Computed values

Rb3VO(CO3)(O2)2 (Cm) was studied in r2SCAN+rVV10, where its bulk modulus equals 33 GPa.
Within DFT-r2SCAN, Sc5Ni4Cd (P4/mmm) is found to have a bulk modulus of 101 GPa.
LuSc2Pt4In (P4/mmm) was studied in DFT-r2SCAN, where its bulk modulus equals 145 GPa.
Within DFT-r2SCAN, MgCoNi2B2 (P62) is found to have a bulk modulus of 214 GPa.
NiSe (R3m) was studied in DFT-r2SCAN, where its bulk modulus equals 74 GPa.
NaTaF6 (Fm-3m) was studied in DFT-PBE, where its bulk modulus equals 21 GPa. Experiment gives it a bulk modulus of 14.47 GPa (high-pressure powder diffraction).
Within DFT-r2SCAN, ScAu2 (I4/mmm) is found to have a bulk modulus of 132 GPa.
η-MgZn2 (P63/mmc) was studied in DFT-r2SCAN, where its bulk modulus equals 76 GPa. In experiments on MgZn2 (P63/mmc), the bulk modulus is 60.2 GPa (single crystal, Hill average of measured single-crystal elastic constants).